{"formula": "Au₂Al", "case": "film, in (110) orientation,, roughly 10 angstroms thick", "xc": "HSE12s", "electron work function [eV]": 4.56}
{"formula": "La₂SeSTe₄", "sg": "Amm2", "xc": "optB88-vdW", "electronic density of states near the Fermi level (within about 0.2 eV) [states/eV per atom]": 0.164}
{"formula": "NbMoN₂", "sg": "P6̄m2", "case": "Vac_N[0], 36-atom supercell, elemental reference states", "xc": "optB88-vdW", "remark": "doubtful: it includes the strain energy of another functional's geometry", "defect formation energy [eV]": 1.95}
{"formula": "V₈Co₃Pd₉", "sg": "Cm", "xc": "GGA-PBEsol", "remark": "doubtful", "formation energy [eV/atom]": -0.16}
{"formula": "Sc₂FeCo₃", "sg": "P6₃/mmc", "case": "(101̄0) surface, film 8.4 angstroms in thickness", "xc": "HSE06", "magnetic moment [Bohr magnetons per atom]": 1.06}
{"formula": "SrS₂", "sg": "C2/c", "case": "(010) surface, film 6.7 angstroms in thickness", "xc": "GGA-PBEsol", "E_vac − E_CBM [eV]": 2.78}
{"formula": "LaAg₂Al₂", "sg": "I4/mmm", "case": "(100) surface, film 6.7 angstroms in thickness", "xc": "HSE12s", "calculated bandgap [eV]": 0.00}
{"formula": "Y₃Co₇Si₂", "sg": "C2/m", "case": "Ga_Si, sublattice concentration 1/6", "xc": "r2SCAN+rVV10", "electronic density of states near the Fermi level (within about 0.4 eV) [states/eV per atom]": 0.718, "spin polarization ratio near the Fermi energy [%]": -33.59, "total magnetization of the cell [μB]": 20.49, "largest atomic spin magnetic moment [μB]": 1.837}
{"formula": "Au₅Zn₂", "sg": "C2/c", "case": "(001) surface, film 11.0 angstroms in thickness", "xc": "r2SCAN+SOC", "electronic density of states near the Fermi level (within about 0.2 eV) [states/eV per atom]": 0.283}
{"formula": "Lu₃Sb₃TeO₁₂", "sg": "P1", "xc": "HSE12s", "remark": "doubtful: it includes the strain energy of another functional's geometry", "ΔE_mix vs. R3̄ Sb₆TeO₁₂ and R3̄ Lu₆TeO₁₂ [meV per atom]": 61.32}
{"formula": "ordered Mg₂Si₀.₂₅Sn₀.₇₅", "sg": "Pm3̄m", "xc": "PET-OMat-S (machine-learned potential)", "remark": "without LO-TO splitting", "highest-frequency Γ mode without LO–TO splitting [1/cm]": 270}
{"formula": "ordered SnS₁.₅Se₀.₅", "sg": "P1̄", "xc": "PBEsol+D3(BJ)", "remark": "doubtful: differences from other cells or methods may come from unequal k-meshes, smearings or other settings", "me* [m_0]": 0.39}
{"formula": "SrAl₂Ge₂O₈", "sg": "P3̄", "case": "(112̄0) surface, film 8.0 angstroms in thickness", "xc": "rigid-ion Morse (force field)", "γ_surf [J/m2]": 1.63}
{"formula": "DyAl", "case": "film, in (110) orientation,, about 10 Å thick, with lutetium in place of the outermost dysprosium", "xc": "r²SCAN", "electron work function [eV]": 3.63}
{"formula": "ordered Sc₀.₆₂₅In₀.₃₇₅N", "sg": "Fmm2", "case": "Vac_N[0] (site 2 of 4), 32-atom supercell, elemental reference states", "xc": "PET-OMat-S (machine-learned potential)", "defect formation energy [eV]": 2.54}
{"formula": "Sr₂In₂O₅", "case": "film, in (100) orientation,, with a thickness of about 14 Å, orientation given in the ordered crystal's own axes", "xc": "GGA-PBEsol", "calculated bandgap [eV]": 1.40}
{"formula": "YScSe2", "sg": "P4/mmm", "case": "neutral Y interstitial, 32-atom cell, from the pure elements", "xc": "HSE06", "remark": "doubtful: it includes the strain energy of another functional's geometry", "defect formation energy [eV]": 2.76}
{"formula": "Cu₂Ag₄Au₂Al", "sg": "Cm", "xc": "GGA-PBEsol", "formation energy [eV/atom]": -0.06}
{"formula": "CrAsSe", "sg": "Pca21", "xc": "LDA+U", "largest atomic spin magnetic moment [μB]": 3.256}
{"formula": "LaLuCu2O2Se2", "sg": "P4mm", "case": "As substituting for Se (site 2 of 2), 1 in 8", "xc": "HSE06", "calculated widest gap in the density of states around EF [eV]": 1.720, "calculated gap between the highest occupied and lowest unoccupied levels [eV]": 0.000}
{"formula": "MgCu2SiS3Se", "sg": "Cm", "case": "Br substituting for S (site 2 of 2), 1 in 12", "xc": "HSE06", "ΔE_sub [eV]": 1.77}
{"formula": "WPd7Pt", "sg": "Imm2", "xc": "PET-OMAD-S (machine-learned potential)", "atomic volume [Å³ per atom]": 14.6}
{"formula": "Sn2Ge6SeS3Te4", "sg": "Pm", "xc": "GGA-PBEsol", "formation energy [eV/atom]": -0.20}
{"formula": "CaAlAsO", "sg": "P6₃mc", "case": "(112̄0) surface, film 7.8 angstroms in thickness", "xc": "LDA", "remark": "doubtful: it includes the strain energy of another functional's geometry", "γ_surf [J/m2]": 0.95}
{"formula": "Bi5Sb3O14", "sg": "P-1", "xc": "HSE06", "energy at which optical absorption first reaches 10 per micrometre [eV]": 2.780, "power reflection coefficient at 589 nm [%]": 17.16, "589 nm refractive index": 2.414, "imaginary refractive index (589 nm)": 0.000, "193 nm refractive index": 2.458, "imaginary refractive index (193 nm)": 1.256}
{"formula": "CrAu₁₂Ag₃", "sg": "P4/mmm", "xc": "r²SCAN", "electronic density of states near the Fermi level (within about 0.4 eV) [states/eV per atom]": 0.318, "spin polarization ratio near the Fermi energy [%]": 4.39, "largest atomic spin magnetic moment [μB]": 3.985}
{"formula": "ScAgSn", "sg": "P63mc", "case": "(10-10) surface, 15.8 Å film", "xc": "LDA", "electronic density of states near the Fermi level (within about 0.2 eV) [states/eV per atom]": 0.470}
{"formula": "PdAu2Al6", "sg": "Immm", "case": "(001) surface, 19.0 Å film", "xc": "r2SCAN+rVV10", "electronic density of states near the Fermi level (within about 0.2 eV) [states/eV per atom]": 0.401}
{"formula": "B₄C₂SeS", "sg": "I4̄", "xc": "rMGGAC", "energy at which optical absorption first reaches 10 per micrometre [eV]": 4.652, "power reflection coefficient at 589 nm [%]": 22.22, "589 nm refractive index": 2.784, "imaginary refractive index (589 nm)": 0.002, "193 nm refractive index": 4.327, "imaginary refractive index (193 nm)": 1.347}
{"formula": "Co21B6Sn2", "sg": "Fm-3m", "xc": "GGA-PBEsol", "electronic density of states near the Fermi level (within about 0.4 eV) [states/eV per atom]": 1.180, "spin polarization ratio near the Fermi energy [%]": -38.74, "largest atomic spin magnetic moment [μB]": 1.718}
{"formula": "MnP-type IrSi", "sg": "Pnma", "case": "(010) surface, film 6.5 angstroms in thickness", "xc": "GGA-PBEsol", "electron work function [eV]": 4.87, "experiment": "IrSi (Pnma): work function = 5.08 eV (photoemission in UHV)"}
{"formula": "PdZrMoSe₆", "sg": "Cm", "xc": "rVV10", "electronic density of states near the Fermi level (within about 0.4 eV) [states/eV per atom]": 0.334}